DFT-LDA run on ordered InSe0.5S0.5 (space group P-6m2) (remark: without LO-TO splitting) finished: highest phonon wavenumber at q = 0 (without LO–TO splitting) = 286 cm⁻¹
PBE+D3(BJ) run on MoWS2Te2 (space group P-6m2) finished: formation energy per atom = -0.5 eV/atom
DFT-LDA run on BAs (space group P63/mmc), +3% (0001) biaxial strain finished: atomic volume = 19 A^3/atom; vs experimental value: unstrained BAs (F-43m): volume 13.63 Å³/atom (diffraction)
r2SCAN meta-GGA run on alpha-SnCN2H5I3 (space group Amm2), -1.5% uniaxial deformation along [010] finished: distance from Sn to its farthest first-shell neighbor = 3.752 Å, strain averaged over the two transverse directions = 2.054 %